Calculated properties

With LDA, we obtain for a 2D sheet of As₂PbSi (R3m) (1-layer-thick film) (remark: doubtful) a CBM depth below vacuum of 3.94 eV. With vdW-DF-cx, we obtain for a neutral P self-interstitial (Pᵢ) in BiCa₄OP (I4mm) (35-site supercell, all Δμ = 0 relative to the elemental phases) (remark: doubtful: it includes the strain energy of another functional's geometry) a formation energy of 0.81 eV. Calculations on a 2D sheet of S₂Sb₂SnTe₂ (R3m) (2 ML) with HSE06 (remark: doubtful: the step to a band edge, which was taken from another method's bands, may not hold here) yield a CBM depth below vacuum of 5.12 eV. Calculations on the (0001) surface of WMo2 (P-3m1) (13.6 Å film) with r2SCAN yield an average nearest-neighbor distance of 2.635 Å, an extent of the slab's atomic coordinates along the surface normal of 12.28 Å and a minimum distance between any two atoms of 2.476 Å. With PBE, we obtain for an ordered Hf₀.₅Ti₀.₅Si(010) slab (P2₁/m) (d_slab = 3.7 Å) an average nearest-neighbor distance of 2.542 Å, an extent of the slab's atomic coordinates along the surface normal of 2.145 Å and a minimum distance between any two atoms of 2.415 Å. Calculations on a MnP-type GeRh(100) slab (d_slab = 8.5 Å) with MACE-MPA-0 (machine-learned potential) yield a γ_surf of 1.64 J/m². Calculations on a 2D sheet of ordered InTe₀.₅Se₀.₂₅S₀.₂₅ (Cm) (2 ML) with PBE+D3(BJ) yield a calculated lowest direct bandgap of 0.726 eV. Calculations on a Sn(100) slab (Imma) (d_slab = 5.8 Å) with PBEsol (remark: doubtful: the k-mesh, or the interpolation on it, may be too coarse) yield a near-Fermi-level density of states (DOS, window half-width ≈ 0.2 eV) of 0.690 states/eV per atom. Calculations on neutral Sb on the Sn site (Sb_Sn) in a sheet of Sb₂SnTe₄ (28-site supercell, all Δμ = 0 relative to the elemental phases) with PBE yield a formation energy of 0.91 eV. With PBE, we obtain for a Hf₃O₈W(010) slab (Cmmm) (d_slab = 6.9 Å) an average nearest-neighbor distance of 1.989 Å, an extent of the slab's atomic coordinates along the surface normal of 6.180 Å and a minimum distance between any two atoms of 1.861 Å. Calculations on a neutral H interstitial in ThTi2O6 (C2/c) (36-atom cell) with r2SCAN yield a cell spin magnetic moment of 1 μ_B and a maximum spin magnetic moment on a single atom of 0.287 μ_B. With PET-OMat-S+D3(BJ) (machine-learned potential), we obtain for a CaI₆LaNa(11-20) slab (P312) (d_slab = 7.9 Å) a γ_surf of 0.29 J/m². With HSE06@PBE, we obtain for the (010) surface of GeSiO4 (Cmmm) (9.2 Å film) a CBM depth below vacuum of 4.82 eV. With PBEsol, we obtain for ordered Hf₀.₅Zr₀.₅O₂ (P2₁) a calculated lowest direct bandgap of 3.792 eV. With PET-OMAD-S (machine-learned potential), we obtain for C₂N₄NbTa₄W (Imm2) a B_0 of 302 GPa. With PET-MAD-S 1.6+D3(BJ) (machine-learned potential), we obtain for a sheet of WMoS2Te2 (Cm) (1 layer) a ΔH_f of -0.45 eV atom⁻¹. Calculations on an ordered Sn₀.₅Ge₀.₅Se₀.₅Te₀.₅(11-20) slab (R3m) (d_slab = 8.4 Å) with LDA (remark: doubtful: it includes the strain energy of another functional's geometry) yield a γ_surf of 0.46 J/m². With PBE, we obtain for Ge (P6₃/mmc) a near-Fermi-level density of states (DOS, window half-width ≈ 0.2 eV) of 0.463 states/eV per atom and a Fermi-surface average of v_F of 12.02 10⁵ m/s. Calculations on an AlGaInP₃(010) slab (Imm2) (d_slab = 7.9 Å) with PBEsol yield an ionisation energy of 5.39 eV. With PBE+D3(BJ), we obtain for a neutral Ga vacancy in In3GaSe3S (P3m1) (32-atom cell) (remark: doubtful) a cell spin magnetic moment of 0.992 μ_B. Calculations on 2H-S₂Ta with PBE+D3(BJ) yield a volume of 18.4 Å3/atom. Experiment gives it a volume of 19.18 Å³/atom (diffraction). With LDA, we obtain for a 2D sheet of ordered HfS₀.₅Se₁.₅ (Pm) (2 ML) a calculated lowest direct bandgap of 0.551 eV. Experimentally, bulk HfS0.5Se1.5 (alloy, P-3m1) has a band gap of 1.35 eV (300 K, optical absorption edge). Calculations on an Al₄P₂S₃(11-20) slab (P-6m2) (d_slab = 7.5 Å) with vdW-DF-cx yield a work function Φ of 5.37 eV. With vdW-DF-C09, we obtain for a Co₆Pd(100) slab (C2/m) (d_slab = 12.6 Å) (remark: doubtful: it includes the strain energy of another functional's geometry) a γ_surf of 2.97 J/m².